Computed values

formula  symmetry  case  functional  remark  result  lab value
ZrTiO4  P-4m2  at 6 GPa  GGA-PBEsol  doubtful  hole conductivity effective mass (directional harmonic mean) 1.512 m0  -
Fe₂O₃  R3̄c, No. 167  biaxial ε_∥ = -1.5%, (0001) plane  WC  -  magnetization M 0.40 μB per atom  unstrained Fe2O3 (γ, Fd-3m): saturation moment per atom 0.48 μB (per Fe8/3O4 formula unit)
wurtzite BP  -  -  GGA-PBE  -  cell volume per atom 11.8 Å3/atom  BP (F-43m): volume 11.68 Å³/atom (diffraction)
Ba3MnVO7  I4mm  -  PBE+U  -  largest on-site spin moment 3.630 Bohr magnetons  -